Simulation summary

## Fe8Sn3Se19 (P21/c), no spin
r²SCAN+rVV10 results
mean atomic volume: 18 Å³ per atom

## BeAlPTe (R3m), Si on P's site
r²SCAN, against HSE06's band edges results
ionisation energy of the Si acceptor (E$_A$ − E$_{VBM}$): 0.70 eV
depth of the defect's deepest level from the nearer band edge: 0.70 eV

## monoclinic barium trititanate (C2/m, No. 12)
r2SCAN results
ρ: 4.90 g/cm³
cohesive energy (E$_{coh}$): 6.63 eV/atom
expt.: BaTi3O7 (phase not stated): density 4.7 g/cm³ (pycnometric)

## monoclinic BeGa$_{23}$Nb$_5$PO$_{48}$ (Cm, No. 8)
r2SCAN results
minimum directional electron effective mass: 1.86 m_0
m*$_e$ along the heaviest axis: 2.63 m_0
energy separation to the next conduction band at the CBM: 0.18 eV
closest approach in energy of the next band to the lowest conduction band in the vicinity of the CBM: 0.06 eV
energy separation between the CBM and the opposite-spin conduction band edge: 0.01 eV
effective hole mass m$_h$* along the direction of smallest mass: 11.47 m_0

## orthorhombic ordered Ga$_{0.75}$Al$_{0.25}$N (Cmcm, No. 63)
HSE06 results
theoretical minimum vertical gap between the valence and conduction bands: 3.71 eV
ρ: 5.22 g/cm³
energy relative to the most stable decomposition products: 50 meV per atom
expt.: Ga0.75Al0.25N (alloy, P63mc): band gap 3.95 eV (film, 106 nm, 300 K, spectroscopic ellipsometry)

## La4Nd2O9 (P-3m1), (0001) surface
DD-RSH-CAM, as a correction to r²SCAN results
remark: about 0.4 eV less on a face of like energy; 4f levels left out
IP (DD-RSH-CAM): 7.05 eV
E$_{vac}$ − E$_{CBM}$ (DD-RSH-CAM): 0.70 eV

## FrRu2P2 (P4/nmm)
r2SCAN results
proportion of the equilibrium crystal habit covered by {001} faces: 49 %

## trigonal Ba$_9$V$_4$Sb$_2$O$_{24}$ (P$\bar{3}$m1, No. 164)
r2SCAN results
mean atomic volume: 16 Å³ per atom

## rhombohedral strontium calcium tungsten oxide (SrCa$_2$WO$_6$) (R3, No. 146)
HSE06 results
theoretical band-gap energy: 4.8 eV

## orthorhombic nickel platinum silicide (NiPtSi$_2$) (Pmc2$_1$, No. 26)
r2SCAN results
ρ: 9.56 g/cm³
energy relative to the most stable decomposition products: 8 meV per atom
cohesive energy (E$_{coh}$): 5.50 eV/atom
total density of states (TDOS) at E$_F$: 0.22 per eV per atom

## Tl2Ta3HS6 (P63/mcm)
HSE06 results
theoretical band-gap energy: 0.0 eV

## orthorhombic TiCoNi$_{13}$Zn$_8$GaAl$_6$ (Amm2, No. 38)
r2SCAN results
shear modulus: 50 GPa
elastic modulus (E): 137 GPa

## monoclinic Ni-Rh-Bi compound NiRh$_2$Bi$_6$ (Cm, No. 8), (001) slab, sites: 2
the study of adsorption in the RPA (on RPBE's orbitals and structures) results
RPA energy of atop OH relative to its most stable non-atop site: 0.01 eV

## monoclinic Rb$_2$BeSiTe$_2$Se$_2$ (Cc, No. 9)
HSE06 results
theoretical band-gap energy: 2.5 eV

## trigonal Hf$_8$Zr$_8$C$_{12}$F$_9$ (P$\bar{3}$m1, No. 164)
r2SCAN results
mean atomic volume: 13 Å³ per atom

## orthorhombic Zr-W-Mo compound ZrWMo (Imma, No. 74), (301) slab
r2SCAN results
work function φ: 3.8 eV

## orthorhombic ruthenium cadmium arsenide (RuCd$_7$As$_{16}$) (I222, No. 23)
r²SCAN+rVV10 results
mean atomic volume: 24 Å³ per atom

## trigonal scandium vanadium oxide (Sc$_2$V$_4$O$_9$) (P$\bar{3}$c1, No. 165)
HSE06 results
mean atomic volume: 11 Å³ per atom

## orthorhombic sodium niobium selenide (Na$_3$NbSe$_4$) (Fdd2, No. 43)
r²SCAN+rVV10 results
formation energy from the elements: -1.2 eV/atom

## perovskite YGaO$_3$ (Pnma, No. 62), vacancy on the oxygen sublattice
r²SCAN, against HSE06's band edges results
E$_C$ − E$_D$ of the O vacancy: 2.19 eV
depth of the defect's deepest level from the nearer band edge: 2.38 eV
acceptor ionisation energy (E$_A$ − E$_V$): 5.35 eV

## monoclinic nickel metavanadate (C2/m, No. 12)
r2SCAN results
bulk elastic modulus: 39 GPa

## rhombohedral NaTi$_2$TaC$_2$O$_2$ (R$\bar{3}$m, No. 166)
r2SCAN results
mean atomic volume: 11 Å³ per atom

## tetragonal hafnium tin oxide (HfSn$_2$O$_4$) (P4$_2$/mbc, No. 135)
r2SCAN results
mean atomic volume: 17 Å³ per atom

## ReIrAl3 (P4/mmm)
r2SCAN results
ρ: 10.98 g/cm³
energy relative to the most stable decomposition products: 83 meV per atom
cohesive energy (E$_{coh}$): 5.65 eV/atom
total density of states (TDOS) at E$_F$: 0.37 per eV per atom